Ge1 Mg1 O5 Sn1 (space group No. 15) was studied in DFT-r2SCAN, where its mean electron mass equals 0.31 m_e.
Within r2SCAN+D3(BJ), Cl2 O2 Se1 (space group No. 43) (at 8 GPa) is found to have a lattice constant a of 9.408 Å, a lattice constant b of 11.84 Å, a lattice constant c of 6.027 Å, a density of 3.600 g/cm³, a mean distance to the nearest neighbour of 1.808 Å and a shortest distance from Se to its first shell of neighbours of 1.603 Å.
Within DFT-HSE06, MgC2 (space group P42/mnm) (+3% biaxial strain in the (100) plane, other dimensions held) is found to have a mean distance to the nearest neighbour of 1.563 Å, a shortest distance from C to its first shell of neighbours of 1.248 Å and a longest distance from C to its first shell of neighbours of 1.248 Å.
Within DFT-PBEsol, Ce1 Mg1 Ni2 P2 (space group No. 164) is found to have an elastic constant C33 of 82.59 GPa, an elastic constant C44 of 63.09 GPa, a Poisson's ratio (Hill average) of 0.277, a longitudinal speed of sound in a polycrystal of 5.326 km/s, a transverse speed of sound in a polycrystal of 2.957 km/s and an elastic Debye temperature of 396.6 K.
Within DFT-PBEsol, Mn1 Nb1 Ni2 (space group No. 139) (on the lattice of MoMnNi2) is found to have a density of states within about 0.2 eV of the Fermi level of 0.690 states/eV per atom, a mean Fermi velocity of 3.335 10⁵ m/s, a spin polarisation near the Fermi level of -12.90 %, a shear modulus (Hill average) of 108.3 GPa, a Young's modulus (Hill average) of 285.4 GPa and an elastic constant C11 of 330.8 GPa.
Within SevenNet-0 (machine-learned potential), ScCu4Sn (space group F-43m) is found to have a volume of 15.0 Å³/atom.
Within vdW-DF3-opt1, Zr2PtS6 (space group P-3m1) is found to have an energy of formation of -1.32 eV/atom.
Within B1WC, C3H20N4Se10 (space group Fmm2) is found to have a computed smallest direct gap of 2.097 eV.
In the lab, La2NiO4 (Cmce) shows a = 5.442, b = 12.49, c = 5.536 Å (diffraction, on the paper's own axes). In the lab, La2NiO4 (Fmmm) shows a density of 7.02 g/cm³ (powder, 298 K, from literature cell parameters, X-ray density). Within DFT-PBEsol, La2NiO4 (space group Cmce) is found to have a lattice constant a of 5.302 Å, a lattice constant b of 12.77 Å, a lattice constant c of 5.355 Å, a density of 7.339 g/cm³, a mean distance to the nearest neighbour of 2.136 Å and a shortest distance from O to its first shell of neighbours of 1.885 Å.
Within DFT-r2SCAN, Cl1 Cs1 Ge1 O6 (space group No. 149) (+1.6% uniaxial strain along [11-20]) is found to have a volume of 14.9 Å³/atom.
Within OFR2, Hf3 In5 (space group No. 47) is found to have a density of states within about 0.2 eV of the Fermi level of 0.473 states/eV per atom.
Within PET-OMAD-S (machine-learned potential), Pt5Ga3 (space group Pbam) is found to have an energy of formation of -0.57 eV/atom.
Within DFT-PBEsol, ScAgIn2 (space group Fm-3m) is found to have a shear modulus (Hill average) of 21.84 GPa, a Young's modulus (Hill average) of 59.70 GPa, an elastic constant C11 of 97.30 GPa, an elastic constant C12 of 63.39 GPa, an elastic constant C44 of 25.87 GPa and a Poisson's ratio (Hill average) of 0.367.
F6 Na1 Rb1 Rh1 (space group No. 149) was studied in DFT-r2SCAN, where its energy of formation equals -2.39 eV/atom.
Within MACE-MPA-0 (machine-learned potential), Ag1 Au1 Er1 (space group No. 107) is found to have a volume of 20.9 Å³/atom.
Within PET-OMAD-S (machine-learned potential), Ag1 S3 Sn1 Tl1 (space group No. 63) is found to have a volume of 22.7 Å³/atom.
Within rVV10, C6H14Cl2N2O2Zn (space group No. 2) (remark: doubtful) is found to have a mean electron mass of 4.45 m_e.
In1 N3 W1 (space group No. 26) (+3% biaxial strain in the (001) plane) was studied in DFT-PBEsol, where its lattice constant b equals 6.258 Å, its lattice constant c equals 5.510 Å, its density equals 8.924 g/cm³, its mean distance to the nearest neighbour equals 1.944 Å, its shortest distance from N to its first shell of neighbours equals 1.809 Å and its longest distance from N to its first shell of neighbours equals 1.993 Å.
Au2 Bi1 In3 Pd10 (space group No. 47) was studied in AM05 (remark: doubtful: it includes the strain energy of another functional's geometry), where its energy of formation equals -0.38 eV/atom.
Measurements on Pt2Si (I4/mmm) find a volume of 15.49 Å³/atom (diffraction). diplatinum silicide (space group No. 194) was studied in DFT-r2SCAN, where its volume equals 15.0 Å³/atom.
Within DFT-r2SCAN, P1 Si1 Tl1 (space group No. 160) is found to have an energy of formation of 0.16 eV/atom.
Within BEEF-vdW, Al1 Cu2 Ti1 (space group No. 123) (P4/mmm order with 33% unlike pairs) (remark: doubtful: it includes the strain energy of another functional's geometry) is found to have an energy relative to the Fm-3m order of 114.4 meV/atom.
Within HSE06+D3(BJ), C4 N5 S3 (space group No. 2) (+2% biaxial strain in the (100) plane, other dimensions held) is found to have a computed band gap of 0.00 eV.
Hg1 Se2 Sn1 (space group No. 122) was studied in DFT (LDA), where its volume equals 32.4 Å³/atom.
Mo1 Nb2 O8 (space group No. 35) (+3% biaxial strain in the (001) plane) was studied in SCAN, where its hole mass (harmonic mean over directions) equals 2.396 m_e.
Within DFT-r2SCAN, Sn4SSe3 (space group C2/m) (-1.6% uniaxial strain along [001]) is found to have a lattice constant a of 14.05 Å, a lattice constant b of 4.237 Å, a lattice constant c of 7.187 Å, a density of 5.849 g/cm³, a mean distance to the nearest neighbour of 2.946 Å and a shortest distance from Sn to its first shell of neighbours of 2.928 Å.
Experimentally, ZnTe (P63mc) has a volume of 27.59 Å³/atom (diffraction). Within MACE-MPA-0 (machine-learned potential), wurtzite ZnTe (space group P63mc) is found to have a volume of 29.9 Å³/atom.
Within AM05, C3 Hf3 N1 Ti1 (space group No. 38) (remark: doubtful: it includes the strain energy of another functional's geometry) is found to have an energy of formation of -1.28 eV/atom.
Within DFT-PBEsol, Fe3 Mn2 Pd3 (space group No. 47) (remark: not the ground state) is found to have a net moment of 2.04 μB/atom.
Bi1 Ca1 Cu1 (space group No. 186) was studied in SOGGA, where its energy of formation equals -0.48 eV/atom.
Within PET-MAD-S 1.6 (machine-learned potential), Ir1 Ti5 (space group No. 12) (remark: without LO-TO splitting) is found to have a top optical phonon of 287 cm-1.
Ta2SnTe6 (space group C2/m) was studied in r2SCAN+rVV10, where its energy of formation equals -0.33 eV/atom.